Calculated properties

compound  space group  system  functional  remark  result  measured
stannite Cu₂SiTe₄Zn  -  -  PBEsol  -  lowest optical-branch frequency at the BZ center (negative for an imaginary mode) 51.86 cm-1; average κL at 300 K 9.569 W m⁻¹ K⁻¹; κ_lat ⊥ c at 300 K 9.902 W m⁻¹ K⁻¹; c-axis component of the lattice thermal conductivity tensor at 300 K 8.904 W m⁻¹ K⁻¹; isotropic average of the lattice thermal conductivity tensor at 300 K in the absence of isotopic disorder 9.851 W m⁻¹ K⁻¹  -
monoclinic As₂Cd₂PSbSi₂  C2  -  r²SCAN  -  average distance d_avg from Si to the 4 nearest atoms 2.397 Å  -
hexagonal AlAs₃In₂  P6₃22  -  PET-OMAD-S (machine-learned potential)  -  polycrystalline shear modulus in the Voigt-Reuss-Hill approximation 15.34 GPa; E_VRH 42.90 GPa; maximum zone-centre vibrational frequency of the computational cell 211.9 cm-1; mixing enthalpy with respect to P63/mmc AlAs and P63/mmc InAs 52.96 meV atom⁻¹; Poisson's ratio (Voigt–Reuss–Hill average) 0.398; polycrystalline longitudinal sound velocity 3.825 km/s  -
cristobalite-type AlO₄P  I-4  +2.25% uniaxial strain along [100], other dimensions held  HSE06  -  calculated smallest direct gap 7.410 eV; E(ε) − E(0) 1.563 meV atom⁻¹; σ (uniaxial, tension positive) 1.882 GPa  -
hexagonal InSe₂V  P-6m2  +1.5% shear strain between [0001] and [1-100]  PBEsol  -  DOS within ~0.2 eV of EF 0.510 states/eV per atom; average vF 3.575 10⁵ m/s; E(ε) − E(0) 0.178 meV atom⁻¹; shear stress 0.177 GPa  -
Lu3AuO6  P-1  -  N12  -  lowest optical-branch frequency at the BZ center (negative for an imaginary mode) 90.44 cm-1  -
tetragonal Co₂NiPd  P4mm  -  r²SCAN  -  lowest optical-branch frequency at the BZ center (negative for an imaginary mode) 122.6 cm-1  -
orthorhombic ordered TiGa₀.₅Al₁.₅  Cmmm  -  HSE06  -  calculated energy band gap 0.00 eV  -
orthorhombic Au₄Ba₂Cd₂LiZn  C222  -  HISS  -  atomic volume 25.1 Å3/atom  -
rhombohedral Bi₂S₂Se  R-3m  -  HSE06+D3(BJ)  -  lowest optical-branch frequency at the BZ center (negative for an imaginary mode) 46.00 cm-1  -
orthorhombic GaNb  Cmcm  -1% biaxial strain in the (010) plane  HSE06  doubtful: the average over energy may be far from the value at the Fermi level itself, and can even change the other way  DOS within ~0.2 eV of EF 0.189 states/eV per atom  -
β-P₂W  -  +1% biaxial strain in the (100) plane  HSEsol+SOC  -  DOS within ~0.2 eV of EF 0.132 states/eV per atom; E(ε) − E(0) 4.254 meV atom⁻¹; ⟨σ∥⟩ (tension positive) 4.710 GPa  -
tetragonal MoNbSi₃Ti₃  P4mm  on the lattice of Ti3NbMoAl3  rMS-RPBEl  -  DOS within ~0.2 eV of EF 0.455 states/eV per atom; spin polarization P close to the Fermi level -0.22 %; maximum local spin moment 0.640 μB  -
monoclinic SSb₆Se₂Zn₃  Cm  -  r²SCAN+D3(BJ)  -  average distance d_avg from Se to the 3 nearest atoms 2.438 Å; average distance d_avg from S to the 3 nearest atoms 2.306 Å  -
tetragonal AgAl₃Sc₄  I4/mmm  -  PET-OMat-S (machine-learned potential)  doubtful: it relaxed to a cell whose proportions differ from the given one's by over 8%  lowest optical-branch frequency at the BZ center (negative for an imaginary mode) 71.01 cm-1  -
cubic CuInY₂  Fm-3m  -  HSE06  -  DOS within ~0.2 eV of EF 0.515 states/eV per atom; average vF 3.705 10⁵ m/s  -
rhombohedral AlNiPSe  R3m  -  TPSS  doubtful: it includes the strain energy of another functional's geometry  formation enthalpy -0.30 eV/atom  -
Mg3CdSe4  Cmmm  -  vdW-DF3-opt2  -  calculated energy band gap 0.65 eV  -
NaBe4P3  R-3m  on the lattice of NaBe4As3  r²SCAN  -  average nearest-neighbour interatomic distance 2.287 Å; P-site bond distance averaged over the first neighbor shell 2.309 Å  -
Mg3ZnO4  Pmmm  at 16 GPa  DD-r²SCANH  -  calculated energy band gap 7.13 eV  -
K2Ag2ThS4  C2/m  +0.8% uniaxial strain along [100]  PBEsol  without LO-TO splitting  highest phonon wavenumber at q = 0 (without LO–TO splitting) 282 cm-1  -
orthorhombic CuIrRuW  Pmmm  -  mBEEF  -  formation enthalpy 0.06 eV/atom  -
K4Li4SeSTe2  I4mm  -  PBEsol  -  total (electronic + ionic) dielectric constant 9.1  -
orthorhombic Ga₂O₄Zn  Imma  -  PBEsol  -  mean electronic dielectric constant ε∞ 4.478; directionally averaged long-wavelength refractive index 2.116  Ga2O4Zn (Fd-3m): electronic permittivity 3.78 (single crystal, infrared ellipsometry), refractive index 1.91 (spectroscopic ellipsometry)